Sr2As2O7 [C2/m, monoclinic]
functional: r²SCAN+rVV10
atomic volume: 16 Å3/atom

NdZn4SbAs3 [R3m, rhombohedral]
functional: DFT (r2SCAN)
atomic volume: 23 Å3/atom

K3P7S19 [P2_1, monoclinic]
functional: r²SCAN+rVV10
atomic volume: 24 Å3/atom

Ag2SnTe3 [Cc, monoclinic]
functional: r²SCAN+rVV10
atomic volume: 33 Å3/atom

Cs2Mn5O9 [P-3m1]
functional: DFT (PBEsol)
atomic volume: 13 Å3/atom

ZrCoGe [P4/nmm, tetragonal]
functional: DFT (r2SCAN)
atomic volume: 16 Å3/atom

Mn3FeBeB3 [Pm, monoclinic]
functional: DFT (r2SCAN)
atomic volume: 9 Å3/atom

CeLu2Si2C [P4/mmm, tetragonal]
functional: DFT (r2SCAN)
atomic volume: 21 Å3/atom

KReO4 [Cmcm]
functional: DFT (r2SCAN)
atomic volume: 19 Å3/atom
experiment: KReO4 (I41): volume = 16.84 Å³/atom (diffraction)

Cd5Te3Se2 [R3m]
functional: rev-vdW-DF2
atomic volume: 33 Å3/atom

Tl2YBiSe4 [C2/c, monoclinic]
functional: r²SCAN+rVV10
atomic volume: 29 Å3/atom

CrO2 [P4_12_12, tetragonal]
functional: r²SCAN+U
atomic volume: 15 Å3/atom
experiment: CrO2 (P42/mnm): volume = 9.50 Å³/atom (diffraction)